First-principles data

1. CH7CuN9 (C2/c): r²SCAN+rVV10 volume 8.9 Å³/atom; vs measured: volume 9.27 Å³/atom (293 K, diffraction)
2. Mo5CrGa2 (P-4m2): r2SCAN meta-GGA mean Bader basin volume V_Bader of Mo 15.7 Å³, mean Bader basin volume V_Bader of Cr 11.7 Å³, mean Bader basin volume V_Bader of Ga 13.8 Å³
3. Pd8SnAs2 (C2/m): r2SCAN meta-GGA volume 15.8 Å³/atom
4. La3Pt2Sn4 (C2/m): r2SCAN meta-GGA ρ × λ (worst axis) 45.6 ×10⁻¹⁶ Ω m²
5. MnRu2Ir5 (I4/mmm): r2SCAN meta-GGA CIE 1976 lightness 88, a* (CIELAB colour) 0.00, CIELAB b* 1, metric chroma C*_ab 1
6. Ca5Sb2As (Pnma): r²SCAN+rVV10 number of electrons outside the atoms per formula unit 0.32
7. Ba4LaSn3O12 (Im-3m): r2SCAN meta-GGA (remark: metallic, and in good metals electrons carry most of the heat) ratio of bulk modulus to shear modulus 1.94, longitudinal sound velocity 5.85 km s⁻¹, v_t 3.24 km s⁻¹, mean acoustic wave velocity 3.61 km s⁻¹, characteristic Debye temperature Θ 430 K, minimum lattice contribution to the thermal conductivity 1.1 W/m-K
8. Na (Im-3m): r2SCAN meta-GGA E_f 0.00 eV atom⁻¹
9. ZnPt3O8 (R-3m): r²SCAN+rVV10 avg. Im ε_inter for λ from 800 to 2500 nm 5.5
10. La3Mg4Sn4 (Immm), 119Sn Mössbauer effect: r2SCAN meta-GGA mean IS (vs. CaSnO3 or SnO2) 1.84 mm/s
11. Zr3Au4Sn4 (I-42m): r2SCAN meta-GGA ratio of bulk modulus to shear modulus 2.44, longitudinal sound velocity 4.07 km s⁻¹, v_t 2.10 km s⁻¹, mean acoustic wave velocity 2.35 km s⁻¹, characteristic Debye temperature Θ 241 K, minimum lattice contribution to the thermal conductivity 0.55 W/m-K
12. KCeI4 (C2/m): r²SCAN+rVV10 calculated bandgap 1.08 eV
13. BaSr5Au4 (C2/m): r2SCAN meta-GGA CIE 1976 lightness 83, a* (CIELAB colour) -8, CIELAB b* 27, metric chroma C*_ab 28
14. Eu3Ga2 (C2/c): r2SCAN meta-GGA magnetic moment per atom 0.00 μB per atom
15. La8As5S3 (R-3m): r²SCAN+rVV10 volume 27.9 Å³/atom
16. YRh3Ga2 (P6/mmm): r2SCAN meta-GGA width of the hyperbolic frequency range 0.00 eV, avg. Im ε_inter for λ from 800 to 2500 nm 40
17. SrAuSn2 (Cmcm): r2SCAN meta-GGA density 7.84 g/cm^3
18. MgHgSnS4 (Imma): r2SCAN meta-GGA DOS effective mass m_d* of the conduction band 0.13 mₑ, effective density of states in the conduction band at 300 K 1.2e+18 cm⁻³, energy difference between the first and second conduction bands 0.63 eV, effective mass (holes) 0.84 mₑ, hole DOS effective mass 3.6 mₑ, N_v at 300 K 1.7e+20 cm⁻³
19. SbOF (Pbca): r²SCAN+rVV10 E_f -1.95 eV atom⁻¹
20. La3Ag4In2 (C2/m): r2SCAN meta-GGA reflectance at a wavelength of 450 nm 45 %, reflectance at a wavelength of 550 nm 57 %, reflectance at a wavelength of 633 nm 62 %, reflectance at a wavelength of 650 nm 63 %
21. Cu3Ag (C2/m): r2SCAN meta-GGA ρ × λ (worst axis) 8.45 ×10⁻¹⁶ Ω m²
22. Y2Ge (Cmcm): r2SCAN meta-GGA orbital-resolved DOS at E_F for Y 4d (eV⁻¹ per Y atom) 0.34, orbital-resolved DOS at E_F for Ge 4s (eV⁻¹ per Ge atom) 0.006, orbital-resolved DOS at E_F for Ge 4p (eV⁻¹ per Ge atom) 0.047
23. Sr5InGa2 (I4/mcm): r2SCAN meta-GGA shear modulus G 14.1 GPa, E 35.8 GPa, ν 0.27, density 3.91 g/cm^3, hydrostatic bulk modulus 25.5 GPa, elastic anisotropy (universal index) 1.2
24. Ba4YNb3O12 (Im-3m): r2SCAN meta-GGA EFG V_zz (Ba) 2.61 ×10²¹ V/m², η_Q(Ba) 0.00, modulus of the barium nuclear quadrupole coupling e²Qq/h 14.9 MHz, frequency of the uppermost Ba NQR line 7.44 MHz, EFG V_zz (Y) 0.00 ×10²¹ V/m², EFG V_zz (Nb) -12.4 ×10²¹ V/m²